| Crystal | Space group | System | Theory | Remark | Result | experiment |
|---|---|---|---|---|---|---|
| cubic NiTi₂ | Fm3̄m, No. 225 | - | AM05 | - | mean atomic volume 15.9 Å3/atom | NiTi2 (Fd-3m): volume = 15.11 Å³/atom (diffraction) |
| monoclinic Co₅Pt₃Pd₂ | P2/m, No. 10 | non-spin-polarized | rSCAN | - | DOS within ~0.4 eV of EF 2.047 states/eV per atom | - |
| orthorhombic Cr₃Pd₇Au₂ | Pmmn, No. 59 | - | PBE | - | magnetization M 0.00 Bohr magnetons per atom | - |
| wurtzite ZnSe | P63mc | +3% biaxial strain in the (0001) plane | GLLB-SC | - | me* 0.11 m₀ | unstrained ZnSe (zincblende, F-43m): electron mass = 0.14 m_e (300 K) |
| orthorhombic BaTbFe₃O₇ | Cmm2, No. 35 | - | PBE+U | 4f levels left out | calculated E_CBM − E_VBM over the mesh k-points only (may exceed the true Eg, taken as 0 if below 0.1 eV) 2.77 eV | - |
| orthorhombic Ba₄BiAs | Cmcm, No. 63 | - | PBE | - | mean atomic volume 42.5 Å3/atom | - |
| LiFePO4 | Fdd2 | spins alternating (001) planes | LDA | - | largest local magnetic moment (spin contribution) 3.417 μ_B | LiFePO4 (olivine, orthorhombic, Pnma): ordered moment = 4.09 μB (for Fe, quoted from earlier work) |
| RuNbO4 | Cmmm | +3.6% uniaxial strain along [100] | r2SCAN | doubtful: the average over energy may be far from the value at the Fermi level itself, and can even change the other way | DOS within ~0.2 eV of EF 0.776 states/eV per atom | - |
| orthorhombic HfZrNi₂Al₂ | Amm2, No. 38 | biaxial ε∥ = -2%, (001) plane | PBEsol | - | DOS within ~0.4 eV of EF 0.510 states/eV per atom; strain energy per atom 10.89 meV per atom; mean biaxial stress (tension positive) -5.808 GPa | - |
| cubic Tl₂TeCl₆ | Fm3̄m, No. 225 | -2% [001] uniaxial strain | LDA | - | volumetric mass density 5.403 g cm⁻³; nearest-neighbor distance averaged over all atoms 2.717 Å; shortest Te nearest-neighbour distance 2.508 Å; longest Te–X distance (X = first-shell neighbor) 2.519 Å; mean strain normal to the load axis 0.783 % | - |
| trigonal WMoS₂Se₂ | P3̄m1, No. 164 | -1% [11̄00] uniaxial strain | PBEsol | - | hole eff. mass (directional harmonic avg.) 1.140 m₀ | - |
| beta-Mg3As2 | P-3m1 | - | LAK | - | formation energy -0.62 eV atom⁻¹ | Mg3As2 (phase not stated): formation enthalpy = -88.8 kcal/mol (298 K) |
| tetragonal Fe₃Co₂Pd | P4/mmm, No. 123 | - | r2SCAN | - | calculated bandgap 0.00 eV | - |
| orthorhombic ordered Ba₁.₅Sr₀.₅Bi | Immm, No. 71 | biaxial ε∥ = +1.5%, (010) plane | PBE | - | longest Ba–X distance (X = first-shell neighbor) 4.697 Å; relative change in the (010) interplanar spacing -0.936 % | - |
| monoclinic HfNb | P2₁/m, No. 11 | - | PBEsol | - | wavenumber of the lowest-lying optical phonon at the Brillouin zone centre (negative if imaginary) 68.76 cm-1 | - |
| BaCoSO | Cmcm | -2% biaxial strain in the (100) plane | PET-OMat-S (machine-learned potential) | - | strain energy per atom 5.970 meV per atom; mean biaxial stress (tension positive) -2.394 GPa | - |
| AlB2-type chromium diboride | - | - | PBEsol | - | formation energy -0.37 eV atom⁻¹ | formation enthalpy = -125.5 kJ/mol (hexagonal, 298 K) |
| TiMnGa2 | Cmmm | +1.5% biaxial strain in the (001) plane | PBEsol | - | magnetization M 0.58 Bohr magnetons per atom | - |
| rock salt rubidium hydride | Fm3̄m, No. 225 | (001)-plane biaxial strain: -3%, cell clamped out of plane | PBEsol | - | me* 0.45 m₀ | - |
| tetragonal ordered HgS₀.₅Se₀.₅ | P4̄m2, No. 115 | - | PBEsol | - | formation energy -0.18 eV atom⁻¹ | - |
| trigonal Hg₃V₅O₁₄ | P31m, No. 157 | - | PBE+U | - | mean atomic volume 15.6 Å3/atom | - |
| tetragonal Pd₄Se | P4̄2₁c, No. 114 | biaxial ε∥ = -1%, (001) plane | PET-OMAD-S (machine-learned potential) | - | mean atomic volume 15.3 Å3/atom | - |
| monoclinic ordered Sn₀.₅Si₀.₅S₂ | P2/m, No. 10 | - | PET-OMAD-S+D3(BJ) (machine-learned potential) | - | bulk modulus K 48 GPa | - |
| CoAgAl2 | P4/mmm | - | PBEsol | - | formation energy -0.36 eV atom⁻¹ | - |
| hexagonal B₂NP | P6̄m2, No. 187 | - | PBE+D3(BJ) | without LO-TO splitting | highest Γ-point phonon frequency 1346 cm-1 | - |
| ReO3-type tungsten(VI) oxide | - | - | PBE | - | wavenumber of the lowest-lying optical phonon at the Brillouin zone centre (negative if imaginary) -298.2 cm-1 | - |
| TiPtSi4 | Amm2 | - | PBEsol | - | formation energy -0.33 eV atom⁻¹ | - |
| TaAgCo2 | P4/mmm | - | PBEsol | - | elastic constant C33 316.8 GPa; elastic constant C44 150.3 GPa; direction-averaged Drude plasma frequency 2.675 eV; intraband plasma frequency ωp (E ∥ ab) 2.857 eV; bare c-axis plasma frequency ωp,c 2.268 eV; orientation-averaged ρλ product 38.85 10⁻¹⁶ Ω m² | - |
| gray antimony (Sb) | - | - | CHGNet 0.3.0 (machine-learned potential) | without LO-TO splitting | highest Γ-point phonon frequency 54 cm-1 | highest zone-centre phonon = 150.8 cm⁻¹ (single crystal, 290 K, femtosecond pump-probe reflectivity) |
| rhombohedral MnOsPtGa | R3m, No. 160 | +4.5% strain along the [0001] axis, no transverse cell relaxation | PBE | - | magnetization M 0.00 Bohr magnetons per atom | - |
| wurtzite gallium(III) arsenide | - | pressure: 1 GPa | PBE | - | mean atomic volume 23.6 Å3/atom | GaAs (F-43m) at ambient pressure: volume = 22.59 Å³/atom (diffraction) |
| TiPt3S6Se2 | P3m1 | +2.4% biaxial strain in the (0001) plane, other dimensions held | GFN1-xTB (tight binding) | - | calculated bandgap 0.00 eV | - |